Simulation summary

[r2SCAN+D3(BJ)] AuS in C2/m, -2.25% biaxial strain in the (100) plane: volume per atom = 21.4 Å^3/atom
[r2SCAN] calcium strontium germanide (CaSrGe) in F-43m: calculated minimum direct band gap = 0.687 eV
[PBEsol+D3(BJ)] Lu4Te3S3 in Pm (remark: doubtful: it includes the strain energy of another functional's geometry): formation enthalpy = -1.61 eV/atom
[WC] intermetallic ReAlPb in I4mm: volume per atom = 17.6 Å^3/atom
[r2SCAN] calcium magnesium germanide (CaMgGe) in Pnma: calculated density = 3.284 g/cc, average nearest-neighbor distance ⟨dNN⟩ = 2.861 Å, lattice constant a = 7.501 Å, lattice parameter b = 4.440 Å, c lattice constant = 8.320 Å, average Ge-site bond length (9 nearest neighbors) = 3.000 Å; vs expt.: b = 4.42, c = 8.34 Å (on the paper's own axes)
[vdW-DF-cx] Hf3PtCu2 in P4/mmm (remark: doubtful: it includes the strain energy of another functional's geometry): formation enthalpy = -0.41 eV/atom
[vdW-DF3-opt1] CsMg4PAs2 in P4/mmm, (100) in-plane biaxial strain of -1%: calculated VBM–CBM gap = 1.20 eV
[SevenNet-l3i5 (machine-learned potential)] MnCoNi3 in Cm: volume per atom = 10.7 Å^3/atom
[PBEsol] beryllium cadmium telluride (Be2Cd3Te5) in I-4m2 (remark: without LO-TO splitting): highest optical phonon frequency at Γ = 443 cm-1
[r2SCAN] KClF2 in C2/m: lowest Γ-point phonon frequency excluding acoustic modes (imaginary reported as negative) = 108.5 cm-1, average high-frequency dielectric constant = 2.136, n_avg (long-wavelength limit, mean over directions) = 1.462
[mTASK] silver aluminium selenide (AgAlSe2) in P3m1, ε = +1.5% along [1-100], all other strain components zero: calculated VBM–CBM gap = 2.51 eV; vs expt.: unstrained AgAlSe2 (I-42d): band gap = 2.5 eV
[HISS+SOC] Ga3Al3B2P8 in R3m: calculated minimum direct band gap = 1.842 eV
[PET-OMat-S (machine-learned potential)] niobium nickel germanide (NbNiGe) in P6_3mc: formation enthalpy = -0.41 eV/atom
[rev-vdW-DF2] 1T-tantalum diselenide, [1-100] axis strained uniaxially by +2%: lowest Γ-point phonon frequency excluding acoustic modes (imaginary reported as negative) = 146.4 cm-1
[PET-MAD-S 1.6 (machine-learned potential)] cesium rubidium magnesium antimonide (CsRbMg2Sb2) in P4mm: modulus of rigidity (Hill average) = 13.42 GPa, aggregate Young's modulus Y (VRH) = 32.93 GPa, C11 = 47.66 GPa, C12 = 5.48 GPa, C13 = 12.20 GPa, C33 = 28.40 GPa
[PBEsol] barium silver oxide (Ba2Ag2O3) in C2/m: static relative permittivity = 11.3
[SG4] MAX-phase V2CGe: volume per atom = 11.5 Å^3/atom
[r2SCAN+D3(BJ)-ATM+SOC] intermetallic Ta3Nb5Au2 in Amm2, at p = 8 GPa: calculated VBM–CBM gap = 0.00 eV
[r2SCAN] intermetallic SrMgAl2 in R3m: c-axis resistivity–mean free path product = 15.07 10⁻¹⁶ Ω m²
[PET-OMat-S (machine-learned potential)] potassium cobalt oxide (KCoO2) in P4/nmm, (001) in-plane biaxial strain of +1% (remark: not the ground state): energy relative to the unstrained structure = 1.527 meV atom⁻¹, average in-plane stress (σxx + σyy)/2 (tensile > 0) = 1.683 GPa
[rVV10] VPt2Se4Te2 in C2/m: volume per atom = 23.8 Å^3/atom
[r2SCAN] magnesium orthosilicate (Mg2SiO4) in Fd-3m, (001) in-plane biaxial strain of -2.4%: energy relative to the unstrained structure = 13.86 meV atom⁻¹, average in-plane stress (σxx + σyy)/2 (tensile > 0) = -10.35 GPa
[HSE06] sodium cadmium aluminum sulfide (NaCd2AlS4) in I-42m, in the AgCd2AlS4 lattice: calculated minimum direct band gap = 3.384 eV
[r2SCAN] cadmium indium lead oxide (CdIn2PbO6) in R3 (remark: doubtful): average high-frequency dielectric constant = 5.277, n_avg (long-wavelength limit, mean over directions) = 2.297